Calculated properties

1. Na4AgI5 [Immm, orthorhombic]: HSE06 (remark: without LO-TO splitting) ω_max(Γ) 160 1/cm
2. ScSi2 [P6/mmm, hexagonal], at the lattice parameters of YSi2: HSE06 (remark: without LO-TO splitting) ω_max(Γ) 396 1/cm
3. Sc3InO [Pm-3m]: r2SCAN (remark: without LO-TO splitting) ω_max(Γ) 455 1/cm
4. zinc-blende CuBr, under 1.5 GPa: PBEsol (remark: without LO-TO splitting) ω_max(Γ) 157 1/cm [experimental value: CuBr (F-43m) at ambient pressure: highest zone-centre phonon 135 cm⁻¹ (77 K, inelastic neutron scattering)]
5. MnPd2Pb [Fm-3m], +2.4% biaxial strain in the (001) plane, other dimensions held: HSE06 (remark: without LO-TO splitting) ω_max(Γ) 144 1/cm
6. LaNbO4 [P2/c, monoclinic]: r2SCAN (remark: without LO-TO splitting) ω_max(Γ) 789 1/cm [experimental value: LaNbO4 (C2/c): highest zone-centre phonon 803 cm⁻¹ (at room temperature, by Raman spectroscopy, on a polycrystal)]
7. Hg2Zn3S4Se [I-4m2]: PET-MAD-S 1.6 (machine-learned potential) (remark: without LO-TO splitting) ω_max(Γ) 306 1/cm
8. SrLi2O2 [I41/amd, tetragonal]: HSE06 (remark: without LO-TO splitting) ω_max(Γ) 770 1/cm